With r2SCAN+D3, we obtain for RbH3S2 in No. 36 a density of 2.13 g/cm³ and a ΔE vs. competing phases of 13 meV per atom.
With r²SCAN, we obtain for FeCr2Se4 in No. 12 (remark: the magnetic order is undecided) a magnetic moment of 0.00 μ_B/atom.
With r²SCAN, we obtain for ZrNbNi2 in No. 51 a density of 8.09 g/cm³, a ΔE vs. competing phases of 82 meV per atom, an atomisation energy per atom of 5.62 eV/atom and a density of states at the Fermi level of 0.69 per eV per atom.
With r²SCAN, we obtain for V5B2As in I4/mcm a magnetic moment of 0.00 μ_B/atom.
Calculations on TiNbCl6 in No. 43 with PBE yield a site magnetic moment (max.) of 1.08 Bohr magnetons, a magnetisation μ0M of 0.18 T and a magnetic energy difference ΔE = E_other − EFM (lowest-energy other order) of 36 meV per magnetic atom.
Experimentally, K2BeF4 (Pnma) has a volume of 14.41 Å³/atom (diffraction). Calculations on K2BeF4 in No. 227 with r2SCAN+rVV10 yield a volume of 14.3 Å3/atom.
With r2SCAN+U, we obtain for KV2O4 in No. 11 (remark: the magnetic order is undecided) a magnetic moment of 0.43 μ_B/atom.
With r²SCAN, we obtain for NaNi2As2 in I4/mmm a magnetic moment of 0.00 μ_B/atom.
With PBE, we obtain for MnCr2CN2 in No. 156 an incompressibility of 354 GPa.
Calculations on BeB in No. 221 (nonmagnetic calculation) with PBE yield a density of 2.39 g/cm³, an atomisation energy per atom of 4.29 eV/atom and a density of states at the Fermi level of 0.18 per eV per atom.
Experimentally, BeSiN2 (wurtzite, P63mc) has a density of 3.24 g/cm³ (calculated from lattice parameters, X-ray). With r²SCAN, we obtain for BeSiN2 in No. 115 a density of 3.27 g/cm³, a ΔE vs. competing phases of 9 meV per atom and an atomisation energy per atom of 5.90 eV/atom.
Calculations on CeGa2 in P6/mmm with PBE yield a volume of 22.5 Å3/atom.
With r2SCAN+rVV10 fit to orders, we obtain for Cr2Se2BrCl in P3m1 (transition: Curie) a paramagnetic Curie temperature θp by total-energy mapping of magnetic orders of 546 K and a spin-wave bandwidth (total-energy mapping method) of 145 meV.
With r²SCAN, we obtain for Li2PtSb in No. 216 a ΔEf of -0.73 eV/atom.
With r2SCAN+rVV10, we obtain for Nb8SeS in No. 129 a density of 7.88 g/cm³, a ΔE vs. competing phases of 17 meV per atom, an atomisation energy per atom of 6.42 eV/atom and a density of states at the Fermi level of 0.80 per eV per atom.
With HSE06, we obtain for TlCdF3 in R-3c a ΔEf of -2.11 eV/atom.